| Formula | Space group | System | Method | Result | expt. |
|---|---|---|---|---|---|
| monoclinic Cu3TiO4 | C2/m | - | DFT-r2SCAN | highest magnetic moment on any atom 0.62 Bohr magnetons; net magnetization 0.00 T; lowest energy among non-FM spin configurations, referenced to FM -5 meV per magnetic atom | - |
| gamma-InSe | R3m | interstitial H | r2SCAN+rVV10, against HSE06's band edges | donor energy level below the bottom of the conduction band 0.48 eV; acceptor level position above Ev 0.67 eV; distance of the deepest charge transition level from the closer band edge 0.48 eV; formation energy of interstitial H⁺ with the Fermi level at the valence band maximum 1.21 eV | - |
| alpha-trisodium phosphate | - | - | DFT-r2SCAN | density ρ 2.68 g/cm^3; energy above the lowest-energy combination of other phases 33 meV atom⁻¹; cohesive energy per atom 4.59 eV per atom | cohesive energy = 3550.7 kJ/mol (enthalpy of atomisation at 298 K) |
| orthorhombic ordered ThGe0.5Si1.5(1 1 2) surface | Imm2 | - | RPBE | N adsorption energy (RPBE) -1.20 eV | - |
| hexagonal MgFe6Ge6 | P6/mmm | - | DFT-r2SCAN | average volume per atom 14 A^3/atom | volume = 13.76 Å³/atom (diffraction) |
| tetragonal EuCo2P2 | I4/mmm | - | DFT-r2SCAN | shear modulus 49 GPa | - |
| tetragonal BaLa2Fe2O7 | I4/mmm | - | r2SCAN+U, with faces that a learned potential relaxed and DFT didn't | formation energy of a 5 nm nanoparticle from MLIP-relaxed slabs (no DFT relaxation) -2.744 eV per atom | - |
| orthorhombic strontium scandate | Cmcm | - | DFT-r2SCAN | average volume per atom 13 A^3/atom | - |
| Li2Nb3O6 | P-31m | - | DFT-r2SCAN | net magnetization 0.0 μB/atom | - |
| hexagonal ordered Ta0.5Nb0.5C | P63/mmc | isolated O solute atom | DFT-r2SCAN | enthalpy of solution of O substituting for C -3.10 eV; solution energy of O on the C site at saturation 0.85 eV; O_C defect relaxation volume ΔV_rel 0.4 Å3 | - |
| triclinic Cu13O12(O2) | P-1 | - | r2SCAN+U+rVV10 | average volume per atom 10 A^3/atom | - |
| orthorhombic Ba3SnS5(0 1 0) surface | Pnma | - | DFT-r2SCAN | ionization potential (IP) 3.6 eV | - |
| monoclinic NaPb2BiSe4 | C2/m | - | r2SCAN+rVV10 | density ρ 7.19 g/cm^3; energy above the lowest-energy combination of other phases 8 meV atom⁻¹; cohesive energy per atom 3.34 eV per atom | - |
| Bi23MoSe30S6 | Cm | - | r2SCAN+rVV10 | average volume per atom 29 A^3/atom | - |
| hexagonal SrCuSi | P63/mmc | - | r2SCAN+rVV10 | ΔEf -0.4 eV per atom | - |
| rhombohedral K3B6O10Br | R3m | - | DFT-r2SCAN | ΔEf -2.5 eV per atom | - |
| orthorhombic CaYNiGa3(0 0 1) surface | Pmmn | spin-unpolarized | DFT-r2SCAN | surface energy 0.5 J m-2 | - |
| triclinic Li6Ca3MgP2N8 | P1 | - | a fit to the RPA's screening (on r2SCAN's bands) | reciprocal screening length 1.35 Å⁻¹ | - |
| monoclinic LiNi3O6 | C2/m | - | DFT-r2SCAN | bulk modulus B 82 GPa | - |
| rhombohedral Sc4N3 | R-3m | - | DFT-r2SCAN | average volume per atom 13 A^3/atom | - |
| monoclinic Cs2LaTh5O11N | Pm | - | DFT-HSE06 | average volume per atom 17 A^3/atom | - |
| tetragonal TlIn7P8 | P-42m | - | r2SCAN+rVV10 | average volume per atom 26 A^3/atom | - |
| Y3Ni4 | Cmcm | (021) surface | DFT-r2SCAN | surface energy 1.2 J m-2 | - |
| monoclinic KBiNiO3 | P21/m | - | DFT-r2SCAN | ΔEf -1.3 eV per atom | - |